Computed values

Compound & Space group & Case & Method & Remark & Result & experiment \\
\hline
FeIr$_{3}$ & #221 & - & DFT (r2SCAN) & not the ground state & magnetization M 0.95 μ_B/atom & - \\
AuNi$_{2}$Sn & #187 & - & DFT (r2SCAN) & - & density of states within about 0.2 eV of the Fermi energy 0.485 states/eV per atom; mean Fermi speed 4.994 10⁵ m/s & - \\
rock-salt CTa & - & - & WC & - & density of states within about 0.2 eV of the Fermi energy 0.312 states/eV per atom; mean Fermi speed 9.554 10⁵ m/s & - \\
FGe$_{2}$N & #39 & under 1.5 GPa & rev-vdW-DF2 & - & mean atomic volume 14.4 A^3/atom & - \\
GeS$_{2}$-II & - & - & DFT (PBEsol) & - & E$_{form}$ -0.35 eV/atom & GeS2 (phase not stated): formation enthalpy = -0.4332 eV/atom (298 K) \\
Al$_{2}$La$_{3}$O$_{9}$Ti & #65 & - & DFT (r2SCAN) & - & magnetization M 0.07 μ_B/atom & - \\
CdSe$_{2}$Si & #187 & [0001] axis strained uniaxially by -2% & rev-vdW-DF2 & - & average transverse strain 0.729 % & - \\
GeO$_{4}$Zr & #65 & - & GW (G₀W₀@PBE) & - & calculated smallest direct gap 2.821 eV & - \\
CoLa$_{2}$O$_{6}$Sn & #123 & - & DFT (PBEsol) & - & mean atomic volume 12.3 A^3/atom & - \\
HfO$_{8}$Ti$_{3}$ & #21 & under 12 GPa & DFT (PBEsol) & - & distance from O to its farthest first-shell neighbor 2.072 angstrom; ΔV/V -5.891 % & - \\
N$_{7}$Ti$_{4}$V$_{2}$Zr & #160 & (0001) biaxial strain, ε = +2% & GFN1-xTB (tight binding) & - & total energy per atom referenced to zero strain 11.60 meV atom⁻¹; mean biaxial stress (tension positive) 9.161 GPa & - \\
BLaPt$_{3}$ & #191 & - & PET-OMat-S (machine-learned potential) & without LO-TO splitting & highest Γ-point phonon frequency 520 cm^-1 & - \\
TaVYZr & #25 & - & DFT (PBEsol) & - & mean atomic volume 20.1 A^3/atom & - \\
AuBr & - & sheet & DFT (PBEsol) & - & VBM depth below vacuum 5.27 eV & - \\
AlGaP$_{3}$Sb & #44 & - & DFT (PBE) & - & density of states within about 0.2 eV of the Fermi energy 0.323 states/eV per atom & - \\
Al$_{3}$Mn$_{3}$Rh$_{2}$ & #187 & - & DFT (PBEsol) & doubtful: it includes the strain energy of another functional's geometry & E$_{form}$ -0.23 eV/atom & - \\
Fe$_{2}$LiO$_{4}$Sc & #123 & under 8 GPa & DFT (PBE) & - & mean atomic volume 9.6 A^3/atom & - \\
cubic O$_{3}$SrTi & #221 & - & MACE-MPA-0+D3(BJ) (machine-learned potential) & - & longitudinal sound speed in the polycrystalline material 8.082 km s⁻¹; transverse acoustic velocity v$_{T}$ in polycrystalline form 4.729 km s⁻¹; θ$_{D}$^el 681.5 K & longitudinal speed of sound = 8.03 km/s (perovskite structure, polycrystal), transverse speed of sound = 4.778 km/s (perovskite, cubic, 298 K, Hill average of single-crystal constants, ultrasonic pulse), Debye temperature = 490 K \\
CrBO3 & R-3c & spins ferromagnetic & PW91 & - & highest spin moment of any atom 2.830 μB & - \\
HfMnV & #74 & - & MACE-MPA-0 (machine-learned potential) & - & wavenumber of the lowest-lying optical phonon at the Brillouin zone centre (negative if imaginary) 114.5 cm^-1 & - \\
O3-CoNaO$_{2}$ & #166 & - & PW91 & - & calculated band gap 1.01 eV & - \\
Ti4CrC5 & R-3m & -1% biaxial strain in the (0001) plane & DFT (PBE) & - & mean atomic volume 9.6 A^3/atom & - \\
Co$_{2}$HfSc & #225 & - & LDA (VWN) & - & density of states within about 0.4 eV of the Fermi energy 0.838 states/eV per atom; highest spin moment of any atom 0.000 μB & - \\
IPTi & #156 & - & r2SCAN+rVV10 & doubtful & effective mass of electrons 0.95 m₀ & - \\
IrMn & #123 & (001) biaxial strain, ε = -1.2% & DFT (PBEsol) & - & mean atomic volume 12.5 A^3/atom & unstrained IrMn (P4/mmm): volume = 13.53 Å³/atom (diffraction) \\
Ru2NiSi6 & I4/mmm & - & PET-OMat-S (machine-learned potential) & - & bulk modulus B$_{0}$ 164 GPa & - \\
NiAs-type MgTe & #194 & - & WC & doubtful: it includes the strain energy of another functional's geometry & energy relative to wurtzite -20.51 meV atom⁻¹ & - \\
CaO$_{6}$Sn$_{2}$Sr & #225 & - & DFT (PBEsol) & - & mean atomic volume 13.2 A^3/atom & - \\
m-O$_{2}$Zr & - & - & DFT (PBEsol) & - & calculated smallest direct gap 3.646 eV & smallest direct gap = 5.3 eV (monoclinic, electron energy loss spectroscopy) \\
GeNi$_{2}$Pt$_{2}$Si$_{3}$ & #6 & - & PET-OMat-S (machine-learned potential) & - & bulk modulus B$_{0}$ 157 GPa & - \\
Hf$_{3}$O$_{8}$Sn & #115 & - & DFT (PBEsol) & - & mean atomic volume 11.0 A^3/atom & - \\
Hf$_{2}$S$_{8}$SnTi & - & two-dimensional (2D) nanosheet, +3.2% in-plane biaxial strain & hybrid DFT (HSE06) & - & E$_{vac}$ − E$_{CBM}$ 5.53 eV & - \\